orthorhombic ZrF4 (zirconium tetrafluoride) [Fdd2] was studied in r²SCAN, where its volume equals 14.7 Å³ per atom. Measurements on ZrF4 (P42/m) find a volume of 12.04 Å³/atom (293 K, diffraction).
Within evGW0@r2SCAN, monoclinic As2SSe2 [C2/m] is found to have a calculated band-gap energy of 1.24 eV. Experimentally, As2SSe2 (amorphous) has an optical gap of 1.62 eV (298 K, photon energy where absorption coefficient is about 8 cm-1, optical transmission).
Within DFT-LDA, rhombohedral CdPb3Se3Te [R3m] is found to have a volume of 29.5 Å³ per atom.
cubic Ni5Sc [F-43m] (+1.6% (111) biaxial strain, out-of-plane dimension fixed) was studied in rSCAN, where its D(E) averaged from about 0.2 eV below to about 0.2 eV above EF equals 1.389 states/eV per atom.
Within rMS-RPBEl, tetragonal Au2Cu4Pt [I4/mmm] is found to have a calculated band-gap energy of 0.00 eV.
Within r2SCAN+rVV10, orthorhombic As3Sc4Se [Cmmm] (constrained to the Sc4As3S lattice) is found to have a calculated band-gap energy of 0.00 eV.
Within r2SCAN+rVV10, ZrIr2 [Cmmm] is found to have an E_f of -0.85 eV per atom.
Within MACE-MPA-0 (machine-learned potential), tetragonal Ag4CsKRb2Te4 [I4mm] is found to have a C44 of 7.70 GPa, a Poisson's ratio from the Hill-averaged bulk and shear moduli of 0.285, a longitudinal wave velocity of the polycrystalline aggregate of 2.404 km s⁻¹, a speed of sound (shear waves, polycrystal) of 1.319 km s⁻¹ and a ΘD (elastic) of 134.5 K.
trigonal Ag2CaSe2 [P-3m1] was studied in r²SCAN, where its hole effective mass mh* harmonically averaged over directions equals 0.629 m₀.
tetragonal GeMg2N4Si [I-4] was studied in HSE, where its calculated band-gap energy equals 4.80 eV.
Y2CuZnBi2O2 [P-4m2] was studied in DFT-LDA, where its volume equals 18.8 Å³ per atom.
orthorhombic Al3AsP2 [Imm2] (+1.6% (001) biaxial strain, out-of-plane dimension fixed) was studied in GGA-PBEsol, where its E_strain equals 5.920 meV/atom and its mean in-plane stress σ∥ (positive = tensile) equals 2.749 GPa.
orthorhombic AlGaNbTi [Pmmm] was studied in MACE-MPA-0 (machine-learned potential), where its E_f equals -0.40 eV per atom.
tetragonal MgS2Sr [P4/mmm] was studied in HSE, where its volume equals 23.1 Å³ per atom.
rhombohedral KTaO3 (KTO) [R-3] was studied in HSE, where its volume equals 15.3 Å³ per atom. Experiment gives KTaO3 (Pm-3m) a volume of 12.69 Å³/atom (298 K, diffraction).
tetragonal Cd4Ge3SiSr4 [I4mm] (constrained to the Ca4Cd4SiGe3 lattice) was studied in r²SCAN (remark: without LO-TO splitting), where its highest phonon wavenumber at q = 0 (without LO–TO splitting) equals 253 cm^-1.
Within r2SCAN+rVV10, cubic IrMgTiZn [F-43m] is found to have a D(E) averaged from about 0.2 eV below to about 0.2 eV above EF of 0.708 states/eV per atom and an average electron speed at the Fermi level of 3.426 10⁵ m/s.
trigonal ordered Zr0.75Hf0.25Al2 [P3m1] was studied in r²SCAN, where its volume equals 17.5 Å³ per atom.
Cs2NaAsBr6 [Fm-3m] (on the lattice of Cs2NaInBr6) was studied in WC, where its calculated band-gap energy equals 2.45 eV.
Rh2Sn3Pb [Fmm2] was studied in HSE, where its lowest optical phonon frequency at Γ (imaginary shown as negative) equals 85.72 cm^-1.
Within GGA-PBEsol, Nb3Rh [Pm-3n] is found to have a D(E) averaged from about 0.2 eV below to about 0.2 eV above EF of 0.788 states/eV per atom.
Si4CGe3 [Amm2] was studied in PET-OMAD-S (machine-learned potential), where its volume equals 18.3 Å³ per atom.
tetragonal MoNb3Ru2 [P4/mmm] was studied in GGA-PBEsol, where its GH equals 77.45 GPa, its VRH-averaged elastic modulus E equals 210.3 GPa, its C11 equals 337.9 GPa, its C12 equals 219.4 GPa, its C13 equals 180.3 GPa and its C33 equals 381.3 GPa.
Within GGA-PBEsol, trigonal As3GaIn5P3 [P3m1] is found to have a GH of 29.97 GPa, a VRH-averaged elastic modulus E of 77.39 GPa, a C11 of 107.0 GPa, a C12 of 42.67 GPa, a C13 of 35.08 GPa and a C33 of 115.8 GPa.